formula	space group	functional	remark	result	lab value
BGaNSb	P3m1, trigonal	rev-vdW-DF2	-	volume 16.5 Å³ per atom	-
Na3O4P	I-42m, tetragonal	DFT (LDA)	-	lowest zone-center optical phonon frequency (negative if imaginary) 119.1 cm^-1	-
Ag3Sn	Pm-3m, cubic	PET-OMAD-S (machine-learned potential)	-	volume 18.2 Å³ per atom	Ag3Sn (Pmmn): volume = 18.49 Å³/atom (diffraction)
AlAs4GaIn2	P-4m2, tetragonal	DFT (PBEsol)	without LO-TO splitting	top zone-centre optical mode 354 cm^-1	-